DFT results

crystal & space group & system & method & remark & result & experiment \\
\hline
HfGeO4 & P21/c & - & DFT (r2SCAN) & - & calculated smallest direct gap 3.311 eV & - \\
stannite copper cadmium tin selenide & - & [100]–[001] shear strain: +4.5% & hybrid DFT (HSE06) & - & calculated smallest direct gap 0.545 eV & unstrained Cu2CdSnSe4 (tetragonal, I-42m): band gap = 0.96 eV \\
TaNbSbO7F & Amm2 & - & hybrid DFT (HSE06) & - & calculated smallest direct gap 3.720 eV & - \\
C2N2S3 & Pnma & - & HSE06+D3(BJ) & - & calculated smallest direct gap 3.818 eV & - \\
monoclinic C$_{8}$H$_{2}$F$_{4}$Se$_{4}$ & C2/m, #12 & at 4.5 GPa & HSE06+D3 & - & calculated smallest direct gap 2.181 eV & - \\
monoclinic C$_{5}$H$_{4}$N$_{2}$O$_{2}$ & P2$_{1}$/m, #11 & - & HSE06+D3(BJ) & - & calculated smallest direct gap 4.444 eV & - \\
orthorhombic CTe$_{2}$ (carbon ditelluride) & Cmce, #64 & - & HISS & - & calculated smallest direct gap 1.782 eV & - \\
triclinic C$_{12}$H$_{10}$Cl$_{2}$ZnN$_{2}$O$_{4}$ & P$\bar{1}$, #2 & - & GW (G₀W₀@r2SCAN) & - & calculated smallest direct gap 5.557 eV & - \\
cubic LiLuNiGe & F$\bar{4}$3m, #216 & - & HISS & - & calculated smallest direct gap 1.226 eV; hole mass (harmonic mean over directions) 0.199 m_e & - \\
rhombohedral Ba$_{2}$BiAsO$_{6}$ & R$\bar{3}$, #148 & same cell size and shape as Ba$_{2}$BiSbO$_{6}$ & hybrid DFT (HSE06) & doubtful & calculated smallest direct gap 3.338 eV; hole mass (harmonic mean over directions) 0.682 m_e & - \\
C2HgN2 & I-42d & at 4 GPa & HSE06+D3 & - & calculated smallest direct gap 6.096 eV; hole mass (harmonic mean over directions) 2.129 m_e & - \\
monoclinic Zn$_{2}$Si$_{2}$PSb$_{2}$As & C2, #5 & +4.5% biaxial strain parallel to (001), zero out-of-plane strain & hybrid DFT (HSE06) & - & calculated smallest direct gap 0.738 eV; energy relative to the unstrained cell 42.76 meV/atom; mean in-plane stress, positive in tension 5.940 GPa & - \\
triclinic SbI$_{3}$Cl$_{8}$ & P$\bar{1}$, #2 & - & r2SCAN+D3(BJ) & - & calculated smallest direct gap 1.467 eV & - \\
Sb$_{2}$SeS$_{2}$ & - & nanosheet, both in-plane lattice constants changed by +1.5% & HSE06@PBE & - & calculated smallest direct gap 1.728 eV & - \\
rhombohedral Mg$_{5}$BeSSe$_{5}$ & R3, #146 & - & evGW0@r2SCAN & - & calculated smallest direct gap 4.785 eV & - \\
LuZnSbO & P4/nmm & - & hybrid DFT (HSE06) & - & calculated smallest direct gap 1.363 eV & - \\
monoclinic KCN (potassium cyanide) & Cc, #9 & at 2 GPa & DFT (r2SCAN) & - & calculated smallest direct gap 5.302 eV & - \\
orthorhombic KAuSe & Cmcm, #63 & - & HSEsol & - & calculated smallest direct gap 2.905 eV & - \\
C12H8O2S & C2/c & - & DFT (LDA) & - & calculated smallest direct gap 2.883 eV & - \\
cubic MgZn$_{3}$S$_{4}$ & P$\bar{4}$3m, #215 & - & GW (G₀W₀@HSE06) & - & calculated smallest direct gap 4.113 eV & Zn0.75Mg0.25S (alloy, P63mc): band gap = 3.95 eV (film, 300 K, optical transmission) \\
Sr4SnS5 & I4/m & - & MS-PBEl & - & calculated smallest direct gap 1.857 eV & - \\
SrCaTiO4 & Cmcm & - & DD-r2SCANH & - & calculated smallest direct gap 4.068 eV & - \\
triclinic C$_{8}$H$_{7}$ClO$_{2}$Ru & P$\bar{1}$, #2 & - & HSE06+D3(BJ) & - & calculated smallest direct gap 4.025 eV & - \\
cubic Ba$_{2}$ZnSeO$_{6}$ & Fm$\bar{3}$m, #225 & +2.4% [001] uniaxial strain & HSEsol & - & calculated smallest direct gap 1.037 eV & - \\
cubic Li$_{4}$HF$_{3}$ & Pm$\bar{3}$m, #221 & uniaxial [111] strain of +1.5%, laterally clamped & TPSSh & - & calculated smallest direct gap 8.243 eV & - \\
tetragonal MgLi$_{2}$SiTe$_{4}$ & I$\bar{4}$2m, #121 & - & hybrid DFT (HSE06) & - & calculated smallest direct gap 2.327 eV & - \\
C14H4Br10 & P-1 & at 1 GPa & DD-RSH-CAM & - & calculated smallest direct gap 4.880 eV & - \\
tetragonal KCuH$_{3}$ & I4/mmm, #139 & same cell size and shape as KAuH$_{3}$ & MS1 & - & calculated smallest direct gap 1.615 eV & - \\
rhombohedral SnGeSc4S8 & R3m, no. 160 & - & DFT (LDA) & - & calculated smallest direct gap 1.077 eV & - \\
monoclinic C$_{4}$H$_{9}$PO$_{4}$S & Pc, #7 & - & HSE06+D3 & - & calculated smallest direct gap 5.496 eV & - \\
monoclinic Ca$_{2}$Ti$_{2}$SnO$_{8}$ & C2/m, #12 & uniaxial [001] strain of +3%, laterally clamped & mBEEF & - & calculated smallest direct gap 3.561 eV & - \\
monoclinic Cs$_{2}$Ba$_{2}$STe$_{2}$ & C2/m, #12 & same cell size and shape as Cs$_{2}$Pb$_{2}$STe$_{2}$ & DFT (r2SCAN) & - & calculated smallest direct gap 2.575 eV & - \\